hexagonal antiperovskite Ba3NBi | PBE | lowest zone-center optical phonon frequency (negative if imaginary): 24.97 cm-1
Ag3Al3N2F6 [P-4m2], at 8 GPa | PBE | cell volume per atom: 11.3 Å3/atom
CrNbS4 [P-6m2] | rVV10 (remark: doubtful) | lowest zone-center optical phonon frequency (negative if imaginary): 25.36 cm-1
HfZrAs4 [Pmn21], +3% biaxial strain in the (100) plane, other dimensions held | rSCAN | DOS within ~0.4 eV of EF: 0.150 states/eV per atom
ZrN [Fm-3m], fixed InN cell | LDA | c44: 122.0 GPa | Poisson's ratio (Voigt–Reuss–Hill average): 0.230 | polycrystalline P-wave velocity: 7.688 km s⁻¹ | transverse sound velocity vt of the polycrystalline aggregate: 4.554 km s⁻¹ | Debye temperature (elastic): 651.2 K; vs experimental value: unstrained ZrN (B1, Fm-3m): Debye temperature 515 K (calorimetric, computed per mole of metal atoms, not per mole of all atoms, low-temperature specific heat); unstrained ZrN (Fm-3m): Poisson's ratio 0.25; unstrained ZrN (rock salt, Fm-3m): C44 138 GPa
In2GaPSb2 [I-4m2] | r²SCAN (remark: without LO-TO splitting) | highest phonon wavenumber at q = 0 (without LO–TO splitting): 288 cm-1
cubic BaSnO3 [Pm-3m] | rigid-ion Morse (force field) (remark: without LO-TO splitting) | highest phonon wavenumber at q = 0 (without LO–TO splitting): 666 cm-1; vs experimental value: highest zone-centre phonon 723 cm⁻¹ (cubic perovskite, single crystal, LO3 mode, flux-grown, far-IR spectroscopy)
BaPd2CSe [P4mm] | PBEsol | cell volume per atom: 18.8 Å3/atom
ordered Ge0.1Si0.9 [I-4m2], uniaxial strain ∥ [100]: +1.6% | PBE0 | calculated bandgap energy: 1.57 eV
Rb2SBr3I3 [R3m], +4.5% shear strain between [0001] and [1-100] | GLLB-SC (remark: doubtful) | average electron effective mass: 0.29 mₑ
K2Te3 [Pnma], +2.4% shear strain between [010] and [001] | PBE+D3(BJ) | direction-averaged hole mass mh (harmonic mean): 1.445 mₑ | E_strain: 0.498 meV per atom | shear stress component: 0.184 GPa
LiCuB2Si2 [P-3m1], under 3 GPa | PET-OMAD-S (machine-learned potential) | cell volume per atom: 11.7 Å3/atom
ordered In0.75Ga0.25N [P-43m], biaxially strained by -0.75% in the (001) plane | GFN1-xTB (tight binding) | E_strain: 0.601 meV per atom | mean in-plane stress (negative in compression): -0.825 GPa
Co3NiGeSi3 [Pm] | optB88-vdW | cell volume per atom: 12.5 Å3/atom
HfH2 [I4/mmm], on the lattice of TiH2 | PBEsol (remark: doubtful) | average vF: 4.543 10⁵ m/s
ordered In0.4Al0.6As [R3m], biaxially strained by +3% in the (0001) plane | PET-OMAD-S+D3(BJ) (machine-learned potential) | cell volume per atom: 25.2 Å3/atom
Ge2BiSbS5 [R3m] | rev-vdW-DF2 | D_calc: 5.005 g/cc | mean nearest-neighbour (NN) spacing: 2.644 Å | lattice parameter along the a axis: 3.866 Å | unit-cell edge length c: 48.92 Å | mean first-shell distance at the S site: 2.771 Å
PbSe [P6_3/mmc] | GFN1-xTB (tight binding) | energy relative to the rock-salt phase: 110.8 meV per atom
TaNbO5 [Pm], uniaxial strain ∥ [001]: +1% | PET-OMat-S (machine-learned potential) | cell volume per atom: 14.3 Å3/atom
Ni [Fm-3m], biaxially strained by +2.4% in the (111) plane | PBEsol | DOS within ~0.2 eV of EF: 1.796 states/eV per atom | average vF: 2.694 10⁵ m/s | spin polarization near the Fermi level: -79.72 % | highest spin magnetic moment among all atomic sites: 0.640 μ_B; vs experimental value: unstrained Ni (Fm-3m): ordered moment 0.6 μB (for Ni, reduced to saturation at 0 K)
BaSiO2S [P4/mmm] | MACE-MPA-0 (machine-learned potential) (remark: without LO-TO splitting) | highest phonon wavenumber at q = 0 (without LO–TO splitting): 367 cm-1
Cu2H2OS [Pm] | PBE+U (remark: doubtful: it relaxed to a cell whose proportions differ from the given one's by over 8%) | calculated direct gap Eg,dir: 0.380 eV
InGaAl2P4 [P3m1], P3m1 ordering, 10% unlike pairs | GFN1-xTB (tight binding) | E_rel (reference: P3m1 ordering, 40% unlike pairs): 27.08 meV per atom
Ti3GeO8 [Cm] | PBEsol | shortest Ti–X distance (X in the first shell): 1.906 Å | longest Ti–X distance (X = first-shell neighbor): 2.022 Å